DFT results

formula, space group, system, functional, remark, result, measured
monoclinic Rb12AlGe4NbS18, Cm, -, r2SCAN+rVV10, -, ΔHf -1.21 eV atom⁻¹, -
Sc2WTe5, P1, -, r2SCAN+rVV10, -, ΔHf -0.70 eV atom⁻¹, -
orthorhombic Ni3Fe3C, Pbcm, -, DFT (PBEsol), -, largest atom-resolved magnetic moment 2.53 Bohr magnetons; magnetization 0.00 T; Fermi-level spin polarization magnitude 0.00 %; energy of the lowest non-ferromagnetic order relative to the ferromagnetic state -6 meV per magnetic atom, -
orthorhombic Pt2Pd2CoFe, Amm2, -, r2SCAN meta-GGA, -, theoretical density 14.11 g/cc; energy relative to competing phases -8 meV atom⁻¹; cohesive energy 5.04 eV atom⁻¹; DOS(EF) 0.40 per eV per atom, -
Ba2WS5, Pnma, -, r2SCAN meta-GGA, -, theoretical density 4.69 g/cc; cohesive energy 4.90 eV atom⁻¹, -
monoclinic SrB2O5H2, P21/c, -, optB86b-vdW, -, theoretical density 3.59 g/cc; energy relative to competing phases 28 meV atom⁻¹, -
hexagonal Cr3KSi2O9, P63/mmc, -, r2SCAN meta-GGA, -, total magnetic moment per atom 0.00 μ_B/atom, -
trigonal BaCI, P-3m1, -, SCAN, -, theoretical density 4.12 g/cc, -
monoclinic BiCuVO6, P21/c, -, r2SCAN+rVV10, the magnetic order is undecided, largest atom-resolved magnetic moment 0.61 Bohr magnetons; magnetization 0.10 T; energy of the lowest non-ferromagnetic order relative to the ferromagnetic state 0.0 meV per magnetic atom, -
Pd3Hg5Te, P-4m2, -, "r2SCAN+rVV10, at 300 K with vibrations", -, phonon-corrected volume V at 300 K from the r2SCAN meta-GGA 22.40 Å^3/atom, -
tetragonal PtGe2O6, P42/mnm, spin-unpolarized, r2SCAN meta-GGA, -, mean atomic volume 9.8 Å^3/atom, -
CuCr4VS8, R3m, -, r2SCAN meta-GGA, -, theoretical density 3.90 g/cc; cohesive energy 4.27 eV atom⁻¹; DOS(EF) 0.285 per eV per atom, -
rhombohedral thallium antimony telluride, R-3m, -, r2SCAN+rVV10, -, modulus of rigidity (G) 17 GPa; Young's modulus 43 GPa, -
tetragonal silver gallium telluride, I-42d, -, r2SCAN meta-GGA, -, compression modulus 46 GPa, bulk modulus 41.21 GPa (powder)
monoclinic magnesium metasilicate, C2/m, -, DD-r2SCANH, -, "bandgap difference (lowest direct − fundamental, DD-r2SCANH) 0.05 eV", -
tetragonal AlGaNi6, P4/mmm, -, r2SCAN meta-GGA, -, ΔHf -0.35 eV atom⁻¹, -
trigonal Zn2Re6TaZr3, P3m1, -, r2SCAN meta-GGA, -, mean atomic volume 16.7 Å^3/atom, -
monoclinic SnAl2O5, C2/c, -, r2SCAN+rVV10, -, mean atomic volume 9.7 Å^3/atom, -
Co7Pt6, R-3m, -, r2SCAN meta-GGA, -, theoretical density 15.48 g/cc; energy relative to competing phases 39 meV atom⁻¹; cohesive energy 5.26 eV atom⁻¹; DOS(EF) 0.74 per eV per atom, -
tetragonal barium iodide, P42/mnm, -, HSE06 hybrid DFT, -, theoretical lowest direct bandgap 4.85 eV, -
tetragonal Co8Tl3KS8, P4/mmm, -, r2SCAN meta-GGA, -, compression modulus 53 GPa, -
Ni3V2O8, Cmce, -, r2SCAN+U, -, spin-spiral energy gain over the lowest collinear state 0.0 meV per magnetic atom; angular deviation δθ from collinearity for the nearest twisted spin pair in the magnetic spiral 0.00 deg; turn angle per unit length of the magnetic spiral 0 ° per nm, -
orthorhombic ferric phosphate, C2221, -, r2SCAN meta-GGA, -, modulus of rigidity (G) 16 GPa; Young's modulus 31 GPa, -
Ir5In, P2/m, no spin, r2SCAN meta-GGA, -, ΔHf 0.04 eV atom⁻¹, -
monoclinic indium monoselenide, C2/m, (001) facet, r2SCAN+rVV10, -, specific surface energy 0.49 J m-2, -
tetragonal calcium fluoride, P42/mnm, -, HSE06 hybrid DFT, -, theoretical E_gap 8.98 eV, CaF2 (Fm-3m): band gap 11.6 eV
trigonal NbSc3Ag6LaKO12, P312, -, r2SCAN meta-GGA, -, total magnetic moment per atom 0.00 μ_B/atom, -
MnRhAl2, I4/mmm, (112) surface, DFT (PBEsol), -, specific surface energy 1.93 J m-2, -
cubic Al2AgFe, Fm-3m, -, r2SCAN meta-GGA, -, theoretical density 6.38 g/cc; energy relative to competing phases 135 meV atom⁻¹; cohesive energy 3.74 eV atom⁻¹; DOS(EF) 0.29 per eV per atom, -
Ti3C, P42/mnm, -, r2SCAN meta-GGA, -, mean atomic volume 14.5 Å^3/atom, -
trigonal Ni3NbSe5, P-3, -, r2SCAN+rVV10, -, total magnetic moment per atom 0.03 μ_B/atom, -
SrNiIrO6, P-31c, -, r2SCAN+U, -, modulus of rigidity (G) 49 GPa; Young's modulus 127 GPa, -